Calculated properties

the Ca-Zr-Ir compound CaZrIr4 (F-43m) (1 + 1 superlattice) was studied in DFT (PBEsol), where its volume equals 16.9 Å³/atom. Within hybrid DFT (HSE06), a nanosheet of bismuth telluride (Bi2Te3) (two layers, turned 180°, Te over Te) is found to have a calculated smallest direct gap of 1.351 eV. Within DFT (r2SCAN), the Ag-Au-Cu-Sn compound AgAuCu2Sn2 (I4mm) (1 + 1 superlattice) is found to have a volume of 18.2 Å³/atom. Within DFT (r2SCAN), CoCuAlAs (Pmn21) (remark: doubtful: it includes the strain energy of another functional's geometry) is found to have a formation energy of -0.13 eV/atom. SrBaHfZrO6 (P4mm) (1 + 1 superlattice) was studied in DFT (r2SCAN), where its formation energy equals -3.68 eV/atom. A sheet of NbSe2 was studied in PET-OMat-S (machine-learned potential) (remark: doubtful: it includes the strain energy of another functional's geometry), where its formation energy equals -0.84 eV/atom. Within DFT (PBEsol), Zr2SO (P-6m2) is found to have a formation energy of -2.06 eV/atom. cesium cadmium lead bromide (Cs2CdPbBr6) (P4/mmm) (1 + 1 superlattice) was studied in PBEsol+D3(BJ) (remark: doubtful: it includes the strain energy of another functional's geometry), where its formation energy equals -1.48 eV/atom. YTiC4 (Pmmm) was studied in DFT (PBEsol), where its formation energy equals 0.03 eV/atom. Within DFT (PBE), the Ag-Pt compound AgPt (Pmmn) (2 + 2 superlattice) is found to have a density of 15.19 g/cm³, a mean distance to the nearest neighbour of 2.800 Å, a lattice constant a of 2.800 Å, a lattice constant b of 4.093 Å, a lattice constant c of 5.777 Å and a mean distance from Ag to its 12 nearest neighbours of 2.873 Å. HfZrSO (P3m1) (1 + 1 superlattice) was studied in optB88-vdW, where its volume equals 14.8 Å³/atom. the Y-Ni-Ir compound YNiIr (Imma) (1 + 1 superlattice) was studied in DFT (PBE), where its density of states within about 0.4 eV of the Fermi level equals 0.822 states/eV per atom. InScGaAlO6 (R3) (1 + 1 superlattice) was studied in MACE-MPA-0 (machine-learned potential), where its elastic constant C44 equals 77.12 GPa, its highest zone-centre vibration of the computed cell equals 647.5 cm⁻¹, its Poisson's ratio (Hill average) equals 0.308, its longitudinal speed of sound in a polycrystal equals 7.353 km/s, its transverse speed of sound in a polycrystal equals 3.875 km/s and its elastic Debye temperature equals 581.8 K. A nanosheet of In2TeSe (two layers, turned 180°, Se over In) was studied in optB88-vdW (remark: doubtful), where its electron affinity equals 3.96 eV. TaInSeS (Pmm2) (3 + 3 superlattice) was studied in AM05, where its formation energy equals -0.82 eV/atom. AlCNi3 (Pm-3m) was studied in DFT (LDA) (remark: doubtful: it includes the strain energy of another functional's geometry), where its formation energy equals -0.23 eV/atom. gallium aluminum oxide (GaAlO3) (Cm) was studied in DFT (PBEsol), where its hole mass (harmonic mean over directions) equals 3.780 m_e. SnGeSi2O8 (Pm) (2 + 2 superlattice) was studied in DFT (PBE), where its hole mass (harmonic mean over directions) equals 1.440 m_e. Ni2SeTe (P-6m2) was studied in DFT (PBE), where its calculated band gap equals 0.00 eV. A nanosheet of tin disulfide (SnS2) (two layers, parallel, S over a deeper S) was studied in hybrid DFT (HSE06), where its ionization potential equals 7.32 eV. As measured, ZnGeP2 (I-42d) has a volume of 20.05 Å³/atom (diffraction). chalcopyrite zinc germanium phosphide was studied in DFT (PBEsol), where its volume equals 19.6 Å³/atom. A nanosheet of Y2Te2Se (two layers, parallel, Te over Te) was studied in DFT (LDA), where its calculated smallest direct gap equals 1.295 eV. Pb2Sn2SeSTe2 (Pm) (2 + 2 superlattice) was studied in DFT (PBE), where its density equals 6.819 g/cm³, its lattice constant a equals 8.871 Å, its lattice constant b equals 4.413 Å and its lattice constant c equals 12.67 Å. Within PW91, Pb2Sn2Se2TeS (P4/mmm) (2 + 2 superlattice) (remark: doubtful: it includes the strain energy of another functional's geometry) is found to have a formation energy of -0.46 eV/atom.